DFT results

triclinic In2MgSeSTe2 (P1, no. 1) | r2SCAN meta-GGA | atomic volume 31.8 Å³/atom
pyrite-type PbO2 (Pa-3) | r2SCAN meta-GGA | lowest Γ-point phonon frequency excluding acoustic modes (imaginary reported as negative) 28.39 cm^-1
orthorhombic AuMgBa2 (Amm2, no. 38) | MACE-MPA-0 (machine-learned potential) (remark: without LO-TO splitting) | highest Γ-point phonon frequency 195 cm^-1
tetragonal Au2RuOs3Sc6 (I4mm, no. 107) | DFT (PBEsol) | atomic volume 16.8 Å³/atom
monoclinic PbCu2O2 (C2/c, no. 15) | PET-MAD-S 1.6 (machine-learned potential) | atomic volume 15.0 Å³/atom [measured: volume 15.08 Å³/atom (diffraction)]
tetragonal ordered Ge0.25Si0.75 (P-4m2, no. 115), under 0.5 GPa pressure | DFT (PBEsol) (remark: doubtful: two programs disagree under PBEsol) | κ_L,c(300 K) 65.25 W/(m K) [measured: Ge0.25Si0.75 (alloy, amorphous): thermal conductivity 0.76 W/(m K) (298 K, cross-plane, sputtered film)]
Cu8SeO3 (F-43m) | HSE06 hybrid DFT | highest phonon frequency at q = 0 for the cell used in the calculation 693.2 cm^-1
monoclinic Nb6C2O3N (Cm, no. 8) | HSE06 hybrid DFT | calculated E_gap 0.00 eV
trigonal TaZnF6 (P312, no. 149) | r2SCAN meta-GGA | density 5.867 g/cc | average nearest-neighbor distance ⟨d_NN⟩ 1.989 angstrom | unit cell dimension a 4.950 angstrom | unit-cell parameter c 4.806 angstrom | mean bond length between the Ta site and its 6 nearest neighbours 1.983 angstrom
CaPdAu6 (I4/mmm) | PET-MAD-S 1.6 (machine-learned potential) | VRH shear modulus G 24.99 GPa | VRH-averaged elastic modulus E 69.72 GPa | second-order elastic constant C11 127.0 GPa | second-order elastic constant C12 97.96 GPa | second-order elastic constant C13 100.6 GPa | second-order elastic constant C33 144.6 GPa
trigonal ordered Zn0.5Hg0.5Te (P3m1, no. 156) | SevenNet-l3i5+D3(BJ) (machine-learned potential) (remark: without LO-TO splitting) | highest Γ-point phonon frequency 175 cm^-1
orthorhombic CdCu2SiSe4 (Pmn2_1, no. 31), ε_[010] = +2%, uniaxial | r2SCAN meta-GGA | atomic volume 22.6 Å³/atom
stannite SnZnCu2S4 | r2SCAN meta-GGA | lowest Γ-point phonon frequency excluding acoustic modes (imaginary reported as negative) 75.19 cm^-1 | mean κ_lat (T = 300 K) 9.816 W/(m K) | κ_ph(300 K) perpendicular to the c axis 10.05 W/(m K) | κ_L,c(300 K) 9.346 W/(m K) | lattice thermal conductivity (κ_xx + κ_yy + κ_zz)/3 at room temperature with one isotope per element 9.944 W/(m K) [measured: thermal conductivity 3 W/(m K) (300 K, measured total conductivity of a poor electrical conductor)]
tetragonal NiPd3Mn4 (P4/mmm, no. 123) | HISS | net spin moment 2.42 μB per atom
orthorhombic PbGe (Pmma, no. 51) | optB88-vdW | electronic density of states near the Fermi level (within about 0.2 eV) 0.311 states/eV per atom | Fermi velocity averaged over the Fermi surface 7.151 10⁵ m/s
hexagonal AlTi4C2Se (P-6m2, no. 187) | SevenNet-l3i5 (machine-learned potential) | lowest Γ-point phonon frequency excluding acoustic modes (imaginary reported as negative) 87.92 cm^-1
BaO2 (Immm) | optB88-vdW | atomic volume 19.0 Å³/atom [measured: BaO2 (I4/mmm): volume 16.33 Å³/atom (diffraction)]
tetragonal ordered In0.5Ga0.5P0.75As0.25 (P-4m2, no. 115) | HSE12s (remark: without LO-TO splitting) | highest Γ-point phonon frequency 364 cm^-1
orthorhombic Ti3VC4 (Cmmm, no. 65) | GFN1-xTB (tight binding) (remark: without LO-TO splitting) | highest Γ-point phonon frequency 620 cm^-1
tetragonal NiCuSb (P4/nmm, no. 129) | vdW-DF2 | electronic density of states near the Fermi level (within about 0.2 eV) 0.664 states/eV per atom
rhombohedral ordered Mg0.4Zn0.6S0.8Te0.2 (R3m, no. 160) | PET-OMAD-S (machine-learned potential) | formation energy per atom -0.87 eV atom⁻¹
monoclinic C6Br4O6Ru2 (C2/m, no. 12), under 1 GPa pressure | DSH | calculated E_gap 5.10 eV
tetragonal SrLiAs (P4/nmm, no. 129) | SOGGA | formation energy per atom -1.00 eV atom⁻¹
cubic Ga4Mn (Im-3m, no. 229), (001) in-plane biaxial strain of +2% | PET-OMat-S (machine-learned potential) | highest phonon frequency at q = 0 for the cell used in the calculation 299.2 cm^-1 | strain-induced change in total energy 6.694 meV per atom | half-trace of the in-plane stress tensor (compression negative) 2.951 GPa
trigonal Al4N2PAs (P3m1, no. 156) | DFT (PBEsol) | lowest Γ-point phonon frequency excluding acoustic modes (imaginary reported as negative) 57.92 cm^-1
tetragonal Pb2C (I-4m2, no. 119) | DFT (PBEsol) | atomic volume 24.4 Å³/atom
tetragonal In2Ru2YC (P4/mmm, no. 123) | optPBE-vdW | formation energy per atom -0.09 eV atom⁻¹
trigonal WNb2Zr3N6 (P3m1, no. 156) | MACE-MPA-0 (machine-learned potential) | lowest Γ-point phonon frequency excluding acoustic modes (imaginary reported as negative) 64.23 cm^-1
OsOI2 (Immm) | rVV10 | electronic density of states near the Fermi level (within about 0.2 eV) 0.389 states/eV per atom | Fermi velocity averaged over the Fermi surface 5.623 10⁵ m/s
cubic IrCaLiH6 (F-43m, no. 216) | HSE06 hybrid DFT | conduction-band effective mass 0.50 m₀
hexagonal BeMg3O4 (P6_3mc, no. 186) | PET-OMAD-S (machine-learned potential) | second-order elastic constant C44 67.09 GPa | highest phonon frequency at q = 0 for the cell used in the calculation 739.1 cm^-1 | alloy formation enthalpy from the P63mc parent compounds BeO and MgO 56.75 meV per atom | isotropic Poisson ratio (VRH) 0.317 | speed of sound (longitudinal, polycrystalline) 8.545 km/s | aggregate shear-wave velocity V_S 4.421 km/s
trigonal Cd3Mg3Se2Te4 (P3m1, no. 156) | HSE06 hybrid DFT | atomic volume 32.0 Å³/atom